Computed values

monoclinic Ti3Fe5RuSiGe2 (Cm); HSE06; ΔHf: -0.30 eV/atom
tetragonal SrRh2Sn2 (P4/nmm), (100) facet, 4.5 Å film; optB88-vdW (remark: doubtful: it includes the strain energy of another functional's geometry); surface energy per unit area: 0.81 J/m²
tetragonal BeGaAlSe4 (I-4), In_Al defect, 1 in 8; r2SCANh; calculated widest band gap in the vicinity of the Fermi level: 2.736 eV; calculated HOMO-LUMO gap: 2.736 eV
Mg2Si (Fm-3m), S substituting for Si, 1 in 16; MS-PBEl (remark: doubtful: it includes the strain energy of another functional's geometry); substitutional energy: -0.82 eV
V4Rh5, (100) film, about 8 Å thick ({110} on the underlying cubic axes), with Ru for the outermost Rh; HSE06; work function Φ: 3.85 eV
cubic PdAl2 (Fm-3m), Pt_Pd defect, 12.5% Pt; LDA+SOC; density of states within about 0.4 eV of the Fermi energy: 0.385 states/eV per atom
tetragonal Hg2SnGeAs4 (I-4); BEEF-vdW; ΔHf: 0.08 eV/atom
tetragonal HfTa2Mn3 (P4/mmm); PBEsol; volume: 14.3 A^3/atom
monoclinic Sb6Se2Te7 (Cm), sheet, 2 layers; HSE06+D3; mean nearest-neighbour distance: 2.949 Å; distance between the outermost atomic planes: 17.55 Å; mean interlayer spacing ⟨d⟩: 10.23 Å
hexagonal LaB8 (P6/mmm); PBEsol; density of states within about 0.4 eV of the Fermi energy: 0.398 states/eV per atom; largest normal-mode wavenumber at the simulation cell's Brillouin-zone center: 846.5 cm⁻¹
Ti2WRh, (110) film, about 9 Å thick; r2SCAN; density of states within about 0.2 eV of the Fermi energy: 1.012 states/eV per atom
cubic MnRu2As (Fm-3m), (110) facet, 4.2 Å film; PBEsol+SOC; work function Φ: 4.56 eV
trigonal TiAgAl3 (P3m1); PBEsol+DMFT; largest long-lived d-shell local moment in the paramagnetic state: 0.277 Bohr magnetons; max. d-shell μ_inst: 1.710 Bohr magnetons; quasiparticle mass enhancement factor m*/mb: 1.172
rhombohedral Rh4P4Se3S (R3); PBEsol; volume: 15.9 A^3/atom
Ti2CrRh2CoAl2 (P-4m2), Pt substituting for Rh (site 1 of 2), 1 in 8; PBEsol (remark: doubtful: the average over energy may be far from the value at the Fermi level itself, and can even change the other way); spin polarization near the Fermi level: -66.78 %
tetragonal Ag3Cu2 (I4/mmm), (110) facet, 5.9 Å film; PBEsol; surface energy per unit area: 1.29 J/m²
trigonal Na2RuF6 (P-31m), neutral V_Na defect, 27-atom cell; HSE03; total magnetization of the cell: 7 Bohr magnetons; maximum site-projected spin moment: 1.546 Bohr magnetons
CsCuCdS2 (Cmme); PBEsol; bulk modulus B: 23 GPa
TaIrAl (P-62m), neutral Ir-on-Al antisite, 27-atom cell; PBEsol; density of states within about 0.4 eV of the Fermi energy: 0.434 states/eV per atom
orthorhombic Sr2Pd4ZnP3 (C222); r2SCAN; density of states within about 0.4 eV of the Fermi energy: 0.452 states/eV per atom
orthorhombic CaF2 (calcium fluoride) (Pnma); HISS; calculated widest band gap in the vicinity of the Fermi level: 11.06 eV; calculated HOMO-LUMO gap: 11.06 eV; vs measured: CaF2 (Fm-3m): band gap 11.8 eV
tetragonal Zr2AgAl2 (P4/mbm); LDA; density of states within about 0.4 eV of the Fermi energy: 0.527 states/eV per atom
Pb4S3Se (P2/m), neutral Se-on-S antisite (site 2 of 3), 32-atom cell, from the pure elements; MACE-MPA-0 (machine-learned potential) (remark: doubtful: it includes the strain energy of another functional's geometry); ΔEf: 0.00 eV
Ca3In4Ge2 (P31m), Pb substituting for In (12-fold site), 1 in 12; r2SCAN; substitutional energy: 0.40 eV